YFeSi₂ (P2₁/m, monoclinic) | r²SCAN | largest magnetic moment from the spin density integrated over an atomic sphere 0.53 μB
EuFe₂Si₂ (I4/mmm, tetragonal) | r²SCAN | largest magnetic moment from the spin density integrated over an atomic sphere 6.65 μB
Pt₂MnIn (Pmmn, orthorhombic) | r²SCAN | largest magnetic moment from the spin density integrated over an atomic sphere 4.15 μB
La₃Fe₂Cr₂CmO₁₂ (Pmm2, orthorhombic) | r²SCAN+U | largest magnetic moment from the spin density integrated over an atomic sphere 6.53 μB
CrSnF₄ (C2/c, monoclinic) | r²SCAN+U | largest magnetic moment from the spin density integrated over an atomic sphere 3.12 μB | altermagnetic stabilisation energy, min E_other − min EAM -3.5 meV per magnetic atom
MgCo4Ga5 (P4/mmm) | r²SCAN | largest magnetic moment from the spin density integrated over an atomic sphere 0.93 μB
Sc₆Co₂Ga (Immm, orthorhombic) | r²SCAN | largest magnetic moment from the spin density integrated over an atomic sphere 0.39 μB
Ti₂CrMnIr₂Al₂ (P4̄m2, tetragonal) | r²SCAN | largest magnetic moment from the spin density integrated over an atomic sphere 3.12 μB
Ce₂Ir₃Si₅ (Ibam, orthorhombic) | r²SCAN | largest magnetic moment from the spin density integrated over an atomic sphere 0.65 μB | altermagnetic stabilisation energy, min E_other − min EAM -4.6 meV per magnetic atom
CsPaTe₂ (R3̄m, rhombohedral) | r²SCAN+rVV10 | largest magnetic moment from the spin density integrated over an atomic sphere 1.49 μB
Sc₃CrRu₄ (P4/mmm, tetragonal) | r²SCAN | largest magnetic moment from the spin density integrated over an atomic sphere 2.26 μB
schafarzikite-type MnSb₂O₄ | r²SCAN+U | largest magnetic moment from the spin density integrated over an atomic sphere 4.21 μB | altermagnetic stabilisation energy, min E_other − min EAM -18 meV per magnetic atom; vs lab value: ordered moment 4.52 μB (for Mn, neutron powder diffraction)
UBe13 (Fm-3c) | r²SCAN | largest magnetic moment from the spin density integrated over an atomic sphere 2.24 μB
Mn3Pd2Te8 (C2/m) | r²SCAN+rVV10 | largest magnetic moment from the spin density integrated over an atomic sphere 4.09 μB
Ti10Nb4Ga (C2/m) | r²SCAN | largest magnetic moment from the spin density integrated over an atomic sphere 1.11 μB
MgMnP₂O₇ (C2, monoclinic) | r²SCAN+U | largest magnetic moment from the spin density integrated over an atomic sphere 4.24 μB
SrCo(PO₄)₂ (P1̄, triclinic) | r²SCAN+U | largest magnetic moment from the spin density integrated over an atomic sphere 2.54 μB
La2CoPN (P21/m) | r²SCAN | largest magnetic moment from the spin density integrated over an atomic sphere 1.13 μB
monoclinic BaIrO₃ (C2/m, monoclinic) | r²SCAN | largest magnetic moment from the spin density integrated over an atomic sphere 0.28 μB
VWO4 (P-1) | r²SCAN+U | largest magnetic moment from the spin density integrated over an atomic sphere 1.53 μB
Zn2CoO4 (P4122) | r²SCAN+U | largest magnetic moment from the spin density integrated over an atomic sphere 1.00 μB | average spin splitting in the highest 1 eV of occupied states 0.031 eV | average spin splitting within 1 eV above the conduction band minimum 0.020 eV | altermagnetic stabilisation energy, min E_other − min EAM 1.1 meV per magnetic atom
CoSb₂O₃Br₂ (P1̄, triclinic) | r²SCAN+U+rVV10 | largest magnetic moment from the spin density integrated over an atomic sphere 2.55 μB
Fe₂GeO₅ (Cmcm, orthorhombic) | r²SCAN+U | largest magnetic moment from the spin density integrated over an atomic sphere 3.89 μB | altermagnetic stabilisation energy, min E_other − min EAM -90 meV per magnetic atom
Ti₂Nb (I4/mmm, tetragonal) | r²SCAN | largest magnetic moment from the spin density integrated over an atomic sphere 0.88 μB